{"formula": "Heusler Co2TiAl", "sg": "Fm-3m", "case": "double counting: fixed, kelvin: 600", "xc": "PBEsol+DMFT at 600 K with a fixed double counting, paramagnetic", "DMFT spectral gap in the paramagnetic state [eV]": 0.0, "m*/m_band (DMFT)": 1.7, "DMFT Sommerfeld coefficient C_el/T per formula unit [mJ/(mol K²)]": 19.5, "maximum single-axis long-lived local moment of the paramagnetic phase from DMFT [μ_B]": 0.4, "largest single-axis instantaneous local moment from dynamical mean-field theory [μ_B]": 1.58}
{"formula": "Si5Br12", "sg": "R3", "xc": "r2SCAN+D4", "total magnetic moment per atom [μB/atom]": 0.00}
{"formula": "Cu2S (copper sulfide)", "sg": "P42/mnm", "expt.": "Cu2S (P43212): volume 15.02 Å³/atom (diffraction)", "xc": "r2SCAN+rVV10", "mean atomic volume [Å³ per atom]": 14.6}
{"formula": "YCl2 (yttrium chloride)", "sg": "I4/mmm", "xc": "PBE", "ΔE_f [eV/atom]": -1.96}
{"formula": "MgNi4In intermetallic", "sg": "F-43m", "xc": "r2SCAN", "ρ_calc [g/cm3]": 7.89, "decomposition energy (negative if stable) [meV/atom]": 23, "E_coh [eV/atom]": 3.92, "density of states at the Fermi energy [per eV per atom]": 0.89}
{"formula": "Lu3BiN", "sg": "Pm-3m", "xc": "PBE", "ΔE_f [eV/atom]": -0.79}
{"formula": "OsSi (osmium silicide)", "sg": "Pm-3m", "xc": "r2SCAN+rVV10", "total magnetic moment per atom [μB/atom]": 0.00}
{"formula": "BaAu2P4", "sg": "Fddd", "xc": "r2SCAN", "ρ_calc [g/cm3]": 6.44, "decomposition energy (negative if stable) [meV/atom]": 30, "E_coh [eV/atom]": 3.76}